Calculated properties

[r2SCAN] CoSi3Zr3 (C2/m, no. 12): net magnetic moment = 0.00 μB per atom
[r2SCAN] calcium ferrate(IV) (CaFeO3) (Im-3, no. 204) (remark: the magnetic order is undecided): net magnetic moment = 0.76 μB per atom
[r2SCAN] Tl2CaF4 (Pbam): volume = 19.1 Å³ per atom
[r2SCAN] Ba2F5IMn (Immm, no. 71): net magnetic moment = 0.00 μB per atom
[r2SCAN] RbAgO (I4/mmm): calculated least direct gap = 1.85 eV
[r2SCAN+rVV10] Mn2CuGa (P4/nmm): formation energy = -0.17 eV per atom
[r2SCAN+U] CoF6Sc (P-1, no. 2): volume = 13.3 Å³ per atom
[r2SCAN] Sr2Cu2O5 (Aem2): density = 5.61 g/cm³, cohesive energy = 4.59 eV/atom, states at Fermi level = 0.395 per eV per atom
[RPBE] scheelite-type sodium periodate (I41/a, no. 88), compare: mixture: volume in RPBE = 16.91 Å³ per atom, formation energy in RPBE = -0.482 eV per atom [measured: volume = 14.18 Å³/atom (diffraction), formation enthalpy = -429.3 kJ/mol (298.15 K)]
[r2SCAN+U] Co2Li3O5 (C2, no. 5): net magnetic moment = 0.00 μB per atom
[r2SCAN] FeNd2O5Ra (I4/mcm, no. 140) (remark: 4f moments left out; the magnetic order is undecided): largest atomic moment = 3.19 μB, magnetisation = 0.34 T, lead of parallel spins over the best other order = 0.0 meV per magnetic atom
[r2SCAN] AlPdTh (P-62m, no. 189): volume = 21.4 Å³ per atom
[r2SCAN] LiO4TlZn2 (I-42m, no. 121): shear modulus = 28 GPa, Young's modulus = 78 GPa
[r2SCAN] CrLa2MoO6 (P21/c, no. 14): largest atomic moment = 2.28 μB, magnetisation = 0.00 T, lead of parallel spins over the best other order = -107 meV per magnetic atom
[HSEsol] AsCsO4Pb (Pnma, no. 62): calculated least direct gap = 4.99 eV, calculated band gap with spin-orbit coupling = 4.61 eV, density = 6.47 g/cm³, energy above competing phases = 45 meV/atom
[PBE0] CsNbF6 (P3m1): volume = 23.7 Å³ per atom [measured: CsNbF6 (R-3): volume = 18.22 Å³/atom (diffraction)]
[r2SCAN] NaPbPt (Pnma, no. 62): volume = 23.0 Å³ per atom
[r2SCAN+rVV10] O2RbSb (C2/c, no. 15): density = 4.92 g/cm³, energy above competing phases = -41 meV/atom, cohesive energy = 4.01 eV/atom
[r2SCAN+rVV10] AlBr4Hg2 (P-1, no. 2): lattice energy = 320.9 kJ/mol
[r2SCAN] Ni3GeTe2 (P63/mmc): volume = 18.8 Å³ per atom
[PBE] antimony trioxide (Sb2O3) (I213, no. 199): formation energy = -1.21 eV per atom [measured: Sb2O3 (cubic, Fd-3m): formation enthalpy = -708.8 kJ/mol (298 K)]
[r2SCAN+rVV10] GePb2Te3 (P3m1, no. 156): calculated band gap = 0.82 eV
[r2SCAN] B7Be (Cm, no. 8): formation energy = -0.09 eV per atom
[r2SCAN] TiBe (Pm-3m), no spin: formation energy = -0.16 eV per atom